compound; space group; case; method; remark; result; experiment
CF-type calcium monoaluminate; -; -1.5% biaxial strain in the (001) plane; r2SCAN meta-GGA; -; cell volume per atom 9.2 A^3/atom; unstrained CaAl2O4 (P21/c): volume 12.73 Å³/atom (diffraction)
tetragonal calcium lanthanum cobalt arsenide CaLaCo4As4; P4/mmm; -; r2SCAN meta-GGA; -; cell volume per atom 16.8 A^3/atom; -
cubic BaFeO3; Pm-3m; +2.4% uniaxial strain along [001]; LDA+U; -; net magnetic moment μ 0.83 μB per atom; unstrained BaFeO3 (cubic perovskite, Pm-3m): saturation moment per atom 0.7 μB (powder, in a saturating field, magnetisation)
trigonal lanthanum scandium aluminum oxide LaScAl2O6; P-3m1; -; G0W0+BSE; -; "reflectivity at 589 nm 11.98 %; refractive index at 589 nm 2.059"; -
MnCo3Fe2Ni2; P-4m2; -; r2SCAN meta-GGA; "not the ground state; doubtful; without LO-TO splitting"; highest Γ-point phonon frequency 310 cm-1; -
rhombohedral palladium lead iodide PdPbI6; R-3m; +1.5% biaxial strain in the (0001) plane, other dimensions held; r2SCAN meta-GGA; -; "elastic strain energy 1.199 meV/atom; average of the two in-plane principal stresses (tension taken as positive) 0.264 GPa"; -
Ca8Te3SeH8; C2/m; -; mBJ; -; theoretical bandgap energy 2.08 eV; -
tetragonal O5Pr2S2Zr2; I4/mmm; at 7.5 GPa; TASK; -; largest on-site spin moment 1.834 μB; -
orthorhombic Ag2HgS2SnTe2; Fmm2; -; DFT (PBEsol); -; cell volume per atom 28.2 A^3/atom; -
cubic intermetallic TiTaFeCo; F-43m; -; r2SCAN+rVV10; -; formation energy per atom -0.23 eV/atom; -
tetragonal As2GePb; I-42d; -; DFT (PBEsol); -; formation energy per atom 0.12 eV/atom; -
tetragonal intermetallic MgScHf; I4mm; -; MS0; -; formation energy per atom -0.01 eV/atom; -
Fe3Ni5; P4/mmm; -; EAM (force field); -; "polycrystalline shear modulus in the Voigt-Reuss-Hill approximation 62.40 GPa; VRH Young's modulus 164.3 GPa; elastic tensor component C11 269.6 GPa; elastic tensor component C12 47.17 GPa; elastic tensor component C13 133.3 GPa; elastic tensor component C33 179.2 GPa"; -
rhombohedral silver copper selenide Ag3CuSe2; R32; -1.5% biaxial strain in the (11-20) plane, other dimensions held; HSE06 hybrid DFT; -; "theoretical lowest direct band-gap energy E_dir 0.790 eV; elastic strain energy 4.460 meV/atom; average of the two in-plane principal stresses (tension taken as positive) -2.296 GPa"; -
Al2Te3; I41md; -; WC; -; hole conductivity effective mass (directional harmonic mean) 0.382 m0; -
Sn2Ge5Te7; R-3m; +2% uniaxial strain along [0001]; PET-OMAD-S (machine-learned potential); -; "elastic strain energy 1.461 meV/atom; σ_uniaxial (tensile > 0) 0.874 GPa"; -